First-principles data

formula & space group & system & theory & remark & result & experiment \\
\hline
YSc3InN5 & Cmcm & - & DFT-LDA & doubtful: it includes the strain energy of another functional's geometry & ΔE relative to the I4mm configuration 3.998 meV/atom & - \\
TlGaSSe & R3m, No. 160 & - & HSE06@PBE & doubtful: the step to a band edge, which was taken from another method's bands, may not hold here & calculated band gap 0.00 eV & - \\
gallium aluminum oxide (GaAlO$_3$) & Cm, No. 8 & +0.75% biaxial strain parallel to (001) & HSE06@PBE & - & calculated band gap 4.98 eV & GaAlO3 (alloy, R-3c): band gap 6.45 eV (film, XPS energy-loss onset) \\
tantalum niobium molybdenum carbide (Ta$_2$Nb$_2$MoC$_5$) & R$\bar{3}$m, No. 166 & - & PET-MAD-S 1.6 (machine-learned potential) & - & bulk modulus B$_0$ 261 GPa & - \\
aluminum antimonide & Pa$\bar{3}$, No. 205 & - & r²SCAN & - & calculated band gap 0.31 eV & AlSb (phase not stated): band gap 1.6 eV (indirect, approximate absorption edge, optical absorption) \\
Mo2Al2CN3 & P3m1 & - & MACE-MPA-0 (machine-learned potential) & - & E$_{form}$ -0.33 eV per atom & - \\
Ta$_5$AlSiC$_3$ & R3m, No. 160 & - & GGA-PBEsol & - & E$_{form}$ -0.60 eV per atom & - \\
SnS2 & - & sheet, -1.6% uniaxial strain along a shortest lattice vector & PET-OMat-S (machine-learned potential) & - & total energy per atom referenced to zero strain 2.180 meV/atom; σ$_{2D}$ (uniaxial, tensile positive) -1.111 N/m & - \\
yttrium tantalate & P2$_1$, No. 4 & - & GGA-PBEsol & without LO-TO splitting & top zone-centre optical mode 782 1/cm & YTaO4 (C2/c): highest zone-centre phonon 825 cm⁻¹ (powder, Raman at room temperature) \\
rutile tungsten dioxide & - & +1.2% biaxial strain parallel to (001) & DFT-LDA & - & total energy per atom referenced to zero strain 6.899 meV/atom; direction-averaged in-plane stress σ$_{ip}$ (positive for tension) 8.555 GPa & - \\
strontium magnesium arsenide (SrMg$_2$As$_2$) & P$\bar{3}$m1, No. 164 & - & r²SCAN & - & average volume per atom 25.0 Å^3/atom & - \\
RuPdZnPb intermetallic & P4mm, No. 99 & - & DFT-LDA & - & DOS near E$_F$ (about ±0.2 eV) 0.422 states/eV per atom; average v$_F$ 4.921 10⁵ m/s & - \\